DFT results

r²SCAN run on CaY3 in P-6m2, (11-20) surface, 5.4 Å film finished: mean NN distance = 3.466 Å, extent of the slab's atomic coordinates along the surface normal = 4.021 Å, shortest interatomic distance d_min = 3.365 Å
HSE12 run on Ti7GaN2 in Fm-3m, P_N center, 1 in 8 (remark: doubtful: the average over energy may be far from the value at the Fermi level itself, and can even change the other way) finished: DOS within ~0.4 eV of EF = 0.586 states/eV per atom
HSE run on Ba2RuAlO6 in R-3m (remark: not the ground state) finished: theoretical widest DOS gap near the Fermi level EF = 2.034 eV, theoretical energy of the lowest unoccupied state relative to the highest occupied state = 2.034 eV, max. atomic spin moment ms = 1.783 μB
HSE run on LiYbO2, thin (001)-oriented layer, about 7 Å thick (remark: doubtful; 4f levels left out) finished: conduction band minimum below the vacuum level = 1.0 eV
GGA-PBEsol run on VMo6 in R-3m, (0001) surface plane, 6.3 Å film finished: DOS within ~0.2 eV of EF = 0.998 states/eV per atom
HSE06+D3(BJ) run on CdI2-type SnSe2, P_Sn center, 1 in 9 (remark: doubtful: a missing or small moment may come from starting with too little spin, or none) finished: theoretical widest DOS gap near the Fermi level EF = 0.410 eV, theoretical energy of the lowest unoccupied state relative to the highest occupied state = 0.000 eV, net magnetic moment of the simulation cell (spin only) = 0.000 μB, max. atomic spin moment ms = 0.000 μB [measured: undoped SnSe2 (P-3m1): band gap 1.2 eV (300 K, optical absorption)]
PET-OMat-S+D3(BJ) (machine-learned potential) run on BiSbSe3 in Pmn21, freestanding sheet, 3 layers finished: cleaving energy = 0.6 J/m^2
r²SCAN run on Ni3Si4 in C2/m, (010) surface plane, 5.4 Å film finished: mean NN distance = 2.282 Å, extent of the slab's atomic coordinates along the surface normal = 3.652 Å, shortest interatomic distance d_min = 2.243 Å
vdW-DF2 run on Sr2CaMoO6 in P21/c, vanadium replacing Mo, 1 in 4 finished: net magnetic moment of the simulation cell (spin only) = 1 μB, max. atomic spin moment ms = 0.233 μB
PBEsol+DMFT run on CrHfAs2 in P-3m1, Sc substituting for Hf, 1 in 8 finished: largest local d moment surviving at long times in the paramagnet = 3.264 μB, max. d-shell μ_inst = 3.517 μB
HSE run on BeSiSb2 in I-42d, (110) surface plane, 8.2 Å film finished: theoretical Eg = 0.6 eV
r²SCAN run on Rb2HOBr in P21/m, (010) surface plane, 4.4 Å film finished: surface energy γ = 0.2 J/m^2
r²SCAN run on PbSnS2 in Pmmn, (010) surface plane, 11.7 Å film (remark: doubtful: it includes the strain energy of another functional's geometry) finished: surface energy γ = 0.0 J/m^2
HSE run on NbW2Mo in Immm, (010) surface, 9.0 Å film finished: DOS within ~0.2 eV of EF = 0.534 states/eV per atom
HSE run on Y8GeP3Te4 in R-3m, V_Y⁰ center (next to 1 Ge, 2 P and 3 Te), 32-atom cell finished: DOS within ~0.4 eV of EF = 0.224 states/eV per atom
LDA+SOC run on 6R-TaS2 in R3m, As substituting for Ta (site 2 of 2), 1 in 8 finished: DOS within ~0.4 eV of EF = 0.366 states/eV per atom